CoRbSbCl6 (space group P312)
functional: hybrid DFT (HSE06)
maximum absolute local magnetic moment on Co (atomic-sphere integration): 2.70 Bohr magnetons

Au7Zn3Ga (space group C2/m)
functional: DFT (r2SCAN)
nearest-neighbour bond length d(Au–Ga): 2.46 angstrom
nearest-neighbour bond length d(Au–Zn): 2.58 angstrom

Rb2IBr (space group R-3m)
functional: r2SCAN+rVV10
energy offset between the first and second valence bands: 0.00 eV

BSe (space group R-3m)
functional: r2SCAN+rVV10
electron effective mass: 0.35 m0

MnK2Si4O10 (space group P-1)
functional: r2SCAN+U
μ_Mn: 4.13 Bohr magnetons

IrLa4Ge (space group C2/c)
functional: DFT (r2SCAN)
nearest-neighbour bond length d(La–Ir): 2.83 angstrom
nearest-neighbour bond length d(La–Ge): 3.18 angstrom

Co8Ca3B6 (space group Fmmm)
functional: DFT (r2SCAN)
bare plasma frequency ωpl: 2.70 eV
root-mean-square Fermi velocity: 2.89 ×10⁵ m/s
resistivity–mean free path product (ρλ): 20.6 ×10⁻¹⁶ Ω m²
minimum plasma frequency: 2.52 eV
maximum Drude plasma frequency: 2.93 eV
ρ × λ (best axis): 18.0 ×10⁻¹⁶ Ω m²

Ga2Te2Se (space group Cc)
functional: r2SCAN+rVV10
nearest-neighbour bond length d(Ga–Se): 2.46 angstrom
nearest-neighbour bond length d(Ga–Te): 2.54 angstrom

Sr2GeO4 (space group P21/m)
functional: DFT (r2SCAN)
average volume per atom: 15.7 Å³ per atom

Al4GaPd2 (space group R-3m)
functional: DFT (r2SCAN)
σ_abs/V for a small spherical nanoparticle in water at λ = 400–700 nm: 20 μm²/μm³
σ_abs/V for a small spherical nanoparticle in water at λ = 700–1350 nm: 3.0 μm²/μm³

CrSc6S8 (space group I4/mmm)
functional: DFT (r2SCAN)
mean Sc Bader volume: 10.5 Å³
mean Cr Bader volume: 11.0 Å³
mean S Bader volume: 25.5 Å³

Ni3Fe2Sb(PO4)6 (space group R3)
functional: r2SCAN+U
volume magnetization μ0M: 0.14 T
spin polarization at the Fermi level: 100 %

VLiF4 (space group P21/c)
functional: hybrid DFT (HSE06)
maximum absolute local magnetic moment on V (atomic-sphere integration): 1.52 Bohr magnetons

In3BaGe (space group I4mm)
functional: DFT (r2SCAN)
product of resistivity and electron mean free path along the least favourable axis: 100 ×10⁻¹⁶ Ω m²

InAu4Pd4 (space group I4/mmm)
functional: DFT (r2SCAN)
σ_abs/V for a small spherical nanoparticle in water at λ = 400–700 nm: 22 μm²/μm³
σ_abs/V for a small spherical nanoparticle in water at λ = 700–1350 nm: 5.3 μm²/μm³

Cu4CaGe2 (space group R-3m)
functional: DFT (r2SCAN)
average volume per atom: 16.0 Å³ per atom

Ag3Pt8Y (space group R3m)
functional: DFT (r2SCAN)
DOS at the Fermi level (SOC included): 0.53 per eV per atom

MgPtCu4 (space group F-43m)
functional: DFT (r2SCAN)
N_5d(EF) of Pt in states/(eV·Pt atom): 0.32
N_3d(EF) of Cu in states/(eV·Cu atom): 0.13

SnRb2Cl6 (space group Fm-3m)
functional: r2SCAN+rVV10
ΔHf: -1.83 eV atom⁻¹
measured: formation enthalpy -1529 kJ/mol (powder, 298 K, solution calorimetry)

RaY2F8 (space group C2/m)
functional: DFT (r2SCAN)
electron effective mass: 0.92 m0

AlGdCl6 (space group C2)
functional: r2SCAN+rVV10
volume magnetization μ0M: 0.39 T

Ti4In5Al2 (space group P2/m)
functional: DFT (r2SCAN)
ΔHf: -0.27 eV atom⁻¹

C6H8Cl2N2Pd (space group P2/c)
functional: r2SCAN+rVV10
calculated band-gap energy: 1.54 eV

Sn4SrBa (space group P2/m)
functional: DFT (r2SCAN)
Ba 5p PDOS per atom integrated over occupied states: 5.9
barium 5p band centre (filled states only, Fermi level at zero): -14.55 eV
Sn 5s PDOS per atom integrated over occupied states: 1.5
tin 5s band centre (filled states only, Fermi level at zero): -7.78 eV
Sn 5p PDOS per atom integrated over occupied states: 3.1
tin 5p band centre (filled states only, Fermi level at zero): -2.86 eV